1. CaVO3, (100)-oriented film, ~8 Å thick, outermost O replaced by Se: r2SCAN calculated band gap Eg 0.00 eV
2. delafossite ScAgO2: LDA calculated band gap Eg 2.13 eV [expt.: optical gap 3.8 eV (powder, diffuse reflectance)]